crystal; space group; system; functional; remark; mean atomic volume [Å³ per atom]; lab value
cubic Rb3Bi; Fm-3m; -1.6% uniaxial strain along [110]; PET-OMAD-S (machine-learned potential); -; 44; -
1T-LiTiS2; P-3m1; -; PET-OMat-S (machine-learned potential); -; 16; volume 16.03 Å³/atom (diffraction)
orthorhombic NbZr2TiO8; No. 21; -; PBEsol; -; 13; -
ZnSnO2; Pm; -; PBE; -; 16; -
monoclinic Ba2NiAlF9; No. 4; -; PBE+U; -; 14; -
cementite (triiron carbide); No. 62; -; SevenNet-0 (machine-learned potential); -; 9; volume 9.66 Å³/atom (60 K, diffraction)
Si2GeSn; P3m1; +0.8% biaxial strain in the (11-20) plane; GFN1-xTB (tight binding); -; 25; -
trigonal platinum disulphide; No. 164; +0.8% [1-100] uniaxial strain; PBE+D3(BJ); -; 17; unstrained PtS2 (P-3m1): volume 18.26 Å³/atom (diffraction)
rhombohedral VMoN2; No. 166; -; PBE; doubtful; 9; -
vacancy-ordered double perovskite cesium hexaiodohafnate; -; -; PBEsol; -; 42; volume 43.46 Å³/atom (diffraction)
trigonal MnTiAsSb; No. 156; -; PBE; -; 19; -
ferroelectric lithium metatantalate; -; (0001) in-plane biaxial strain of -1%; PBE; -; 11; unstrained LiTaO3 (R3c): volume 10.57 Å³/atom (293 K, diffraction)